Calculated properties

MACE-MPA-0 (machine-learned potential) run on NbTiCSi (space group P4/mmm) finished: bulk modulus K = 190 GPa
MACE-MPA-0 (machine-learned potential) run on Sr₄AgCuO₈ (space group C2/m), -4.5% isotropic strain within the (001) plane finished: strain energy = 40.02 meV per atom, average in-plane stress (σ_xx + σ_yy)/2 (tensile > 0) = -10.84 GPa
PBE+D3(BJ) run on In₃GaTeSe₃ (space group P3m1), under biaxial strain of +2.4% in the (0001) plane, other dimensions fixed finished: strain energy = 7.095 meV per atom, average in-plane stress (σ_xx + σ_yy)/2 (tensile > 0) = 1.751 GPa
DFT-PBE run on Pd₆Li₆Zn₂SnGe (space group Fmm2) finished: mean atomic volume = 14.9 Å³ per atom
MACE-MPA-0 (machine-learned potential) run on Pt₅InAs (space group P4/mmm) finished: mean atomic volume = 16.7 Å³ per atom
PBE+D3(BJ) run on GaSe (gallium(II) selenide) (space group Fm3̄m) finished: mean atomic volume = 20.3 Å³ per atom; vs observed: GaSe (P63/mmc): volume 24.24 Å³/atom (diffraction)
DFT-r2SCAN run on Zn₂SnGeO₆ (space group C2/m), uniaxial strain ε = -1% along [001] finished: conduction-band effective mass = 0.25 m₀
GW (G0W0 from PBE) run on RbBr (space group Pm-3m), +1% biaxial strain in the (001) plane finished: calculated direct band gap = 6.925 eV; vs observed: unstrained RbBr (rocksalt, Fm-3m): band gap 7.4 eV
DFT-PBE run on HfZr3O8 (space group C2/m) finished: avg. NN distance at the Zr site (6 neighbors) = 2.117 angstrom
DFT-PBE run on InAlSb₂ (space group Cm), +1% isotropic strain within the (100) plane finished: unit-cell edge length a = 6.403 angstrom, b lattice parameter = 5.803 angstrom, c = 6.470 angstrom, density ρ = 6.092 g/cc, mean nearest-neighbour distance = 2.859 angstrom, shortest In–X distance (X in the first shell) = 2.976 angstrom
DFT-PBEsol run on Pt₄GeSi₃ (space group Pm), uniaxial strain ε = +1% along [010] finished: unit-cell edge length a = 5.604 angstrom, b lattice parameter = 3.659 angstrom, c = 5.950 angstrom, density ρ = 12.76 g/cc, mean nearest-neighbour distance = 2.429 angstrom, shortest Pt–X distance (X in the first shell) = 2.404 angstrom
DFT-PBEsol run on Hf₂ZrGeSi₂N₈ (space group C2) finished: mean atomic volume = 11.9 Å³ per atom